First-principles data

Within PBE with spin-orbit coupling, by independent particles and with the shift to HSE06's gap, orthorhombic LaLuS3 (lanthanum lutetium sulfide) (space group Cmcm, No. 63) (gap: HSE06, wavelength: 589, thickness: 500) is found to have a high-frequency dielectric constant in the independent-particle approximation with spin-orbit coupling of 6.93.
Within r2SCAN+rVV10, cubic double perovskite NaBa2OsO6 is found to have an average volume per atom of 14.0 Å³ per atom. Experimentally, it has a volume of 14.23 Å³/atom (diffraction).
Within r2SCAN, tetragonal intermetallic FeRh4Al3 (space group I4/mmm, No. 139) is found to have an average volume per atom of 13.2 Å³ per atom.
hexagonal sodium selenide (space group P63/mmc, No. 194) was studied in HSE06+D3, where its calculated VBM–CBM gap equals 2.71 eV.
Within PBE, cubic potassium fluoride (space group F-43m, No. 216) is found to have an average volume per atom of 26.3 Å³ per atom. Experimentally, KF (Fm-3m) has a volume of 19.11 Å³/atom (diffraction).
Within r2SCAN+U, Na2CaCrO4 (space group Pmn21) is found to have a mass density of 2.94 g/cc and an energy relative to competing phases of 90 meV atom⁻¹.
hexagonal Li2BeC (lithium beryllium carbide) (space group P63/mmc, No. 194) was studied in r2SCAN, where its mass density equals 1.74 g/cc, its energy relative to competing phases equals 112 meV atom⁻¹, its cohesive energy (E_coh) equals 3.67 eV/atom and its N(E_F) equals 0.06 per eV per atom.
Within PBE, Pd4Ga (space group I4/m) is found to have a K_0 of 162 GPa.
rhombohedral intermetallic Li5Ga2 (space group R-3m, No. 166) (compare: mixture) was studied in LDA against the same mixture, where its E(compound) − E(competing-phase mixture) in DFT-LDA equals -4 meV atom⁻¹.
spinel sodium tungstate was studied in r2SCANh, where its average volume per atom equals 13.3 Å³ per atom. Experiment gives it a volume of 13.59 Å³/atom (298 K, diffraction).
Ni2P2O7 (space group P-31m) was studied in r2SCAN, where its E_form equals -1.97 eV/atom.
Within r2SCAN+U, LiNiScV2O8 (space group Cm) is found to have a mass density of 3.74 g/cc and an energy relative to competing phases of 24 meV atom⁻¹.
Within r2SCAN, hexagonal BaRu2Si2 (barium ruthenium silicide) (space group P6222, No. 180) is found to have an average volume per atom of 20.3 Å³ per atom.
CsTlI3 (space group Pm-3m) was studied in r2SCAN+rVV10, where its mass density equals 5.16 g/cc, its energy relative to competing phases equals 49 meV atom⁻¹, its cohesive energy (E_coh) equals 2.48 eV/atom and its N(E_F) equals 0.27 per eV per atom.
Within r2SCAN+rVV10, CsFeBr4 (space group P-1) is found to have a site magnetic moment (max.) of 3.76 μB, a saturation magnetization of 0.00 T and a lowest energy among non-FM spin configurations, referenced to FM of -11 meV per magnetic atom.
tetragonal CeNi2As2 (cerium nickel arsenide) (space group I4/mmm, No. 139) was studied in PBEsol, where its log10(T_K in K) equals 2.4, its probability of the Ce 4f⁰ configuration (Kondo model) equals 6 % and its average mixing strength of the 4f states from the Fermi energy down to 3 eV below it equals 93 meV.